DFT results

Calculations on YLaO3 (P-6m2) (biaxial ε_∥ = +0.8%, (0001) plane) with hybrid DFT (HSE06) yield a lattice constant a of 6.185 Å, a lattice constant c of 3.130 Å, a density of 4.417 g/cm³, a mean distance to the nearest neighbour of 2.338 Å, a shortest distance from Y to its first shell of neighbours of 2.314 Å and a longest distance from Y to its first shell of neighbours of 2.314 Å.
Calculations on S (P3221) (+0.5% uniaxial strain along [0001]) with HSE06+D3 yield a lattice constant a of 8.020 Å, a lattice constant c of 4.348 Å, a density of 1.978 g/cm³, a mean distance to the nearest neighbour of 2.043 Å, a shortest distance from S to its first shell of neighbours of 2.041 Å and a longest distance from S to its first shell of neighbours of 2.046 Å. As measured, unstrained S (S8 molecular solid, Fddd) has a density of 2.07 g/cm³ (298 K).
With r2SCAN+D3(BJ), we obtain for C5H12Cl2N4OZn (P-1) (remark: doubtful: two programs disagree under rVV10) a lattice constant a of 7.473 Å. Experiment gives C5H12Cl2N4OZn (P-1) a = 7.878, b = 7.895, c = 9.16 Å (single crystal, 100 K, single-crystal X-ray diffraction, on the paper's own axes).
Calculations on Ge8SiC7 (P3m1) (at 1 GPa) with r2SCAN+rVV10 yield a lattice constant a of 2.912 Å, a lattice constant c of 29.21 Å, a density of 5.365 g/cm³, a mean distance to the nearest neighbour of 1.889 Å, a shortest distance from Si to its first shell of neighbours of 1.829 Å and a longest distance from Si to its first shell of neighbours of 1.829 Å.